Calculated properties

crystal, space group, system, method, remark, result, measured
MoPd3, I4/mmm, -, DFT (LDA), doubtful: it includes the strain energy of another functional's geometry, ΔE_f -0.10 eV atom⁻¹, -
TiSi3O8, P-4, -, DFT-HSE06, -, calculated energy band gap 6.35 eV, -
wurtzite GaAs, P63mc, -3% biaxial strain in the (11-20) plane, PET-OMAD-S+D3(BJ) (machine-learned potential), -, volume per atom 21.2 Å³/atom, unstrained GaAs (F-43m): volume = 22.59 Å³/atom (diffraction)
CsLiZnSe2, I-4m2, -, DFT-PBEsol, -, harmonic average of the effective mass of holes over crystal directions 0.528 mₑ; G_Hill 19.35 GPa; E_VRH 47.40 GPa; elastic tensor component C11 65.11 GPa; elastic tensor component C12 10.54 GPa, -
Mg2YZn4, I4/mmm, -, DFT-PBEsol, -, lowest q = 0 optical phonon frequency ν_opt (minus sign if imaginary) 49.44 1/cm, -
Zr6Al3CN2, C2/m, -, optB88-vdW, doubtful: it includes the strain energy of another functional's geometry, ΔE_f -1.04 eV atom⁻¹, -
ZrZnAg, I4mm, -, mBEEF, -, density of states N(E) averaged over approximately E_F ± 0.2 eV 0.846 states/eV per atom; ⟨v_F⟩ 4.323 10⁵ m/s, -
Co3PtSi8, Pm-3m, -, DFT-PBEsol, doubtful, CoSi2–PtSi2 mixing energy (Fm-3m endmembers as reference) 5.307 meV/atom, -
LaAgSSe, R-3m, -, DFT-HSE06, -, volume per atom 25.6 Å³/atom, -
V3S2Se3Te, Cm, -, r2SCAN+D3(BJ), -, magnetic moment 0.33 μB/atom, -
Cd3Mg3S5Te, P3m1, -, DFT-PBEsol, -, lowest q = 0 optical phonon frequency ν_opt (minus sign if imaginary) 19.93 1/cm, -
HfCoP, P-6m2, -, MS-B86bl, -, density of states N(E) averaged over approximately E_F ± 0.2 eV 0.548 states/eV per atom; ⟨v_F⟩ 3.903 10⁵ m/s, -